First-principles data

Q: What does PET-MAD-S 1.6 (machine-learned potential) give for TiVSi₄ (110) in #22 (4.1 Å thick layer)?
A: The E_surf is 2.00 J/m2.

Task: estimate the PBE0@PBE result for the (11-20) surface of AlGaN2 in P3m1 (7.9 Å film).
Answer: E_vac − E_VBM 6.95 eV

Task: estimate the DFT (PBEsol) result for CsCl-type iron monoaluminide.
Answer: DOS near EF (about ±0.2 eV) 1.098 states/eV per atom, average Fermi velocity 3.092 10⁵ m/s, spin polarisation of the electronic states near the Fermi level -76.53 % and largest local spin magnetic moment μ_spin 0.778 μ_B
Experiment gives it an ordered moment of 0 μB (for Fe).

Task: estimate the DFT (PBEsol) result for RuNiGaAl (110) in #99 (4.2 Å thick layer).
Answer: E_vac − EF 4.83 eV

Task: estimate the DFT (PBE) result for MoCrO₅S in #6 (remark: doubtful).
Answer: directionally averaged hole effective mass (harmonic mean) 2.201 m_e

Q: What does DFT-LDA give for Al₂PAs in #160?
A: The mean electronic dielectric constant ε∞ is 8.946, the static refractive index n(0) averaged over directions is 2.991 and the birefringence (ne − no) is -0.002.

Q: What does WC give for CoPtRhCuAl₈ in #65?
A: The DOS near EF (about ±0.4 eV) is 0.421 states/eV per atom.

Q: What does r2SCAN meta-GGA give for Ni₃In₂Bi₂ (001) in #12 (15.4 Å thick layer)?
A: The E_surf is 0.59 J/m2.

Q: What does DFT (PBE) give for InGaAsSb in #160?
A: The lattice parameter a is 4.381 Å and the c-axis length is 21.62 Å.

Q: What does r2SCAN meta-GGA give for an indium-on-aluminum substitution (next to 8 Al, 1 Nb and 3 Ti) in TiNbAl₆ in #12 (1/18 substitution)?
A: The lattice parameter a is 9.461 Å, the b-axis lattice constant is 3.842 Å, the c-axis length is 7.701 Å, the mean distance between the dopant and its 12 nearest neighbours is 2.877 Å and the change in average atomic volume is 1.705 %.

Task: estimate the DFT (PBEsol) result for TaNbN₂ in #187.
Answer: density of states at the Fermi energy 0.191 states/eV per atom, average Fermi velocity 4.583 10⁵ m/s, polycrystalline shear modulus in the Voigt-Reuss-Hill approximation 223.3 GPa, modulus of elasticity (Hill average) 553.2 GPa, C11 654.9 GPa and C12 224.9 GPa

Task: estimate the vdW-DF-C09 result for a neutral sulfur-site vacancy in a sheet of H₂Al₂SO₃ (32 atoms per supercell, pure elements as reference) (remark: doubtful: it includes the strain energy of another functional's geometry).
Answer: formation energy 0.65 eV

Task: estimate the HSE06 hybrid DFT result for a sheet of V2MoO8 (remark: doubtful).
Answer: E_vac − E_VBM 9.40 eV

Task: estimate the PBE+D3(BJ) result for wurtzite cadmium sulphide (10-10) (7.3 Å thick layer).
Answer: electron affinity 4.35 eV
Experiment gives CdS (P63mc) an electron affinity of 4.5 eV.

Task: estimate the r²SCAN+rVV10 result for Zr₃MoC₄ in #12 (remark: doubtful: it includes the strain energy of another functional's geometry).
Answer: heat of formation -0.80 eV/atom

Q: What does DFT (PBE) give for a neutral aluminum-site vacancy (site 1 of 2) in In₃Al₂P₅ in #8 (30-atom supercell)?
A: The average outward displacement of the defect's nearest neighbors is 0.092 Å and the greatest distance moved by any host atom is 0.153 Å.

Task: estimate the DFT-LDA result for luzonite-type InGa₃P₄.
Answer: bulk modulus B0 84 GPa

Q: What does HSE06@PBE give for SnSi₃ (010) in #42 (H-capped slab of thickness 14.5 Å)?
A: The theoretical minimum direct band gap is 1.194 eV.

Q: What does DFT (PBE) give for Sn₂CGe (11-20) in #160 (7.8 Å thick layer)?
A: The E_vac − E_VBM is 4.22 eV.

Q: What does DFT (PBE) give for a neutral gallium-on-indium antisite defect (site 2 of 3) in In₃GaP₄ in #8 (32-atom supercell)?
A: The average outward displacement of the defect's nearest neighbors is -0.121 Å and the greatest distance moved by any host atom is 0.140 Å.

Task: estimate the DFT-LDA result for the (11-20) surface of IrCuAl3 in P3m1 (8.4 Å film).
Answer: DOS near EF (about ±0.2 eV) 0.386 states/eV per atom

Task: estimate the HSE06@PBE result for the (11-20) surface of MgCdSTe in P3m1 (4.3 Å film).
Answer: electron affinity 3.15 eV

Task: estimate the DFT (PBE) result for an aluminum-on-germanium substitution (site 3 of 5) in SiGe₅N₈ in #6 (1/10 substitution) (remark: doubtful: the moment doesn't fit the electron count, so bands are partly filled on this k-mesh).
Answer: total spin magnetic moment of the cell 0.603 μ_B and largest local spin magnetic moment μ_spin 0.221 μ_B

Task: estimate the MACE-MPA-0 (machine-learned potential) result for L10 NiFe (101) (8.2 Å thick layer).
Answer: E_surf 2.26 J/m2

Task: estimate the MACE-MPA-0 (machine-learned potential) result for Li2GaAlO4 in C2/m.
Answer: bulk modulus B0 145 GPa

Task: estimate the DFT-LDA result for Pb₂SeTe (11-20) in #166 (6.7 Å thick layer) (remark: doubtful: it includes the strain energy of another functional's geometry).
Answer: E_surf 0.69 J/m2

Q: What does HSE06@PBE give for a neutral magnesium-on-cadmium antisite defect in MgCdTe₂ in #156 (36-atom supercell)?
A: The theoretical widest gap in the density of states around EF is 2.400 eV and the theoretical E_LUMO − E_HOMO is 2.400 eV.

Task: estimate the PBE+rVV10L result for ScTaSe₂Te₂ in #156.
Answer: DOS near EF (about ±0.4 eV) 0.542 states/eV per atom

Q: What does DFT (PBE) give for VCoAg in Imm2 (remark: doubtful)?
A: The heat of formation is 0.19 eV/atom.

Task: estimate the DFT (PBE) result for a zinc-on-aluminum substitution in MgAu₂Al in #194 (1/8 substitution).
Answer: lattice parameter a 4.408 Å, c-axis length 8.738 Å, mean distance between the dopant and its 6 nearest neighbours 2.687 Å and change in average atomic volume 0.086 %

Task: estimate the LAK result for TaSiCSn in #25.
Answer: DOS near EF (about ±0.4 eV) 0.429 states/eV per atom

Task: estimate the SevenNet-l3i5 (machine-learned potential) result for a neutral aluminum-site vacancy in InAlO₃ in #160 (35 atoms per supercell, pure elements as reference).
Answer: formation energy 10.89 eV